DFT results

| compound | symmetry | theory | cell volume per atom [Å³/atom] | lab value |
|---|---|---|---|---|
| alpha-Zr | P63/mmc | PET-OMAD-S (machine-learned potential) | 22 | volume 23.28 Å³/atom (diffraction) |